Computed values

formula, symmetry, system, method, result
RhZnO3, "C2/m, No. 12", -, r2SCAN, magnetic moment 0.2 μ_B/atom
Cd4Rb3CsCl12, "Im-3, No. 204", -, r²SCAN+rVV10, mass density 3.80 g cm⁻³; decomposition energy ΔEd (compound minus competing phases) 13 meV atom⁻¹; cohesive energy (E_coh) 3.02 eV per atom
cadmium pyroborate, "P-1, No. 2", -, "a hybrid's calculation of manganese's light (HSE06 ΔSCF on r²SCAN+U's structure, scaled to measurement)", Eem(Mn²⁺) 2.04 eV
SnAs2, "Pnnm, No. 58", -, r2SCAN, ΔEf 0.0 eV per atom
Ti3SiN2, P63/mmc, -, r2SCAN, magnetic moment 0.0 μ_B/atom
BeCd4S5, "I-4, No. 82", -, HSE06, magnetic moment 0.0 μ_B/atom
Cs10LaIr9O30, R-3m, -, HSE06, calculated electronic band gap 1.1 eV
H2BPO5, "P1, No. 1", "scheme: MBD, parts: layers", HSE06+TS (on r²SCAN+D4's structures), exfoliation energy per unit area (HSE06+TS-vdW) 50.0 meV/Å^2
Bi7PdZr3, "Pnma, No. 62", -, r2SCAN, magnetic moment 0.0 μ_B/atom
CoHo3I3, "P2_1/m, No. 11", -, r2SCAN, ΔEf -1.1 eV per atom
ZrAgKSeS2, "P2_1/m, No. 11", -, r2SCAN, magnetic moment 0.0 μ_B/atom
ThBi26Se19S3(0001) surface, "R3, No. 146", -, r²SCAN+rVV10, specific surface energy 0.2 J/m2